First-principles data

ScZnInO4 (R3m, rhombohedral)
functional: SevenNet-l3i5+D3(BJ) (machine-learned potential)
shear modulus (Hill average): 49.59 GPa
Young's modulus (Hill average): 133.5 GPa
elastic constant C11: 228.1 GPa
elastic constant C12: 140.7 GPa
elastic constant C13: 90.40 GPa
elastic constant C33: 214.2 GPa

molysite (FeCl3)
functional: DFT-LDA
remark: not the ground state
volume: 20.8 Å³ per atom
experiment: volume 23.04 Å³/atom (diffraction)

4H-SiC (P63mc), +0.5% uniaxial strain along [0001]
functional: DFT (PBEsol)
calculated band gap: 2.08 eV
experiment: unstrained SiC (4H polytype, P63mc): band gap 3.26 eV

cubic perovskite CsSrF3, on the lattice of CsHgF3
functional: GW (G₀W₀@PBE)
calculated smallest direct gap: 9.830 eV

CsAgF3 (I4/mcm), +0.8% biaxial strain in the (001) plane
functional: CHGNet 0.3.0 (machine-learned potential)
energy relative to the unstrained cell: 0.042 meV/atom
mean in-plane stress, positive in tension: -0.058 GPa

anatase HfO2 (I41/amd, tetragonal), +3.6% shear strain between [110] and [001]
functional: DFT (PBEsol)
static permittivity: 12.8
experiment: HfO2 (phase not stated): static permittivity 25 (gate dielectric)

Cu3In2GaSe6 (P-4m2, tetragonal)
functional: SevenNet-0 (machine-learned potential)
energy of formation: -0.46 eV per atom

rutile SnO2, +2.4% biaxial strain in the (110) plane
functional: DFT (PBE)
lowest optical phonon at the zone centre (negative if imaginary): 123.8 cm⁻¹